First-principles data

With DFT (PBEsol), we obtain for ordered Mg0.25Zn0.75O (Cmmm) a calculated widest gap near the Fermi level of 1.252 eV and a calculated gap between filled and empty levels of 1.252 eV. In the lab, Mg0.25Zn0.75O (alloy, P63mc) shows a band gap of 3.83 eV (film, optical absorption). Calculations on the (11-20) surface of Ga4BP5 (R3m) (3.7 Å film) with r2SCAN meta-GGA yield a surface energy of 0.57 J/m2.